{"formula": "Mg₃Zn₂O₅", "sg": "Immm, orthorhombic", "case": "(001) surface, film 7.5 angstroms in thickness", "xc": "DFT-PBEsol", "electron affinity [eV]": 3.16}
{"formula": "AlCu", "sg": "P-6m2, hexagonal", "case": "(11-20) surface, film 6.9 angstroms in thickness", "xc": "DFT-PBEsol", "mean distance to the nearest neighbour [Å]": 2.474, "distance between the film's outermost nuclei [Å]": 5.624, "shortest distance between two atoms [Å]": 2.445}
{"formula": "NiAs-type CrSb", "case": "(11-20) surface, film 5.9 angstroms in thickness", "xc": "DFT-PBEsol", "surface energy [J/m2]": 1.34}
{"formula": "brookite (TiO₂)", "expt.": "volume = 10.72 Å³/atom (diffraction)", "xc": "Buckingham (force field)", "volume [Å³/atom]": 10.6}
{"formula": "beta-Si₃N₄", "case": "neutral interstitial hydrogen, 28-atom simulation cell", "expt.": "undoped Si3N4 (amorphous): band gap = 5.0 eV (approximate value)", "xc": "DFT (LDA)", "calculated widest gap near the Fermi level [eV]": 3.943, "calculated gap between filled and empty levels [eV]": 0.000}
{"formula": "MgScSe₂I", "sg": "I-4m2, tetragonal", "case": "(100) surface, film 4.3 angstroms in thickness", "xc": "DFT-PBEsol", "electron affinity [eV]": 3.49}
{"formula": "MgS", "sg": "P6₃mc, hexagonal", "case": "neutral vacant magnesium site (site 2 of 4), 48-atom simulation cell", "xc": "DFT-PBEsol", "calculated widest gap near the Fermi level [eV]": 2.858, "calculated gap between filled and empty levels [eV]": 0.064}
{"formula": "GeSiN₂O", "sg": "P2₁, monoclinic", "case": "(100) surface, film 19.2 angstroms in thickness", "xc": "r2SCAN+rVV10", "ionization energy [eV]": 7.06}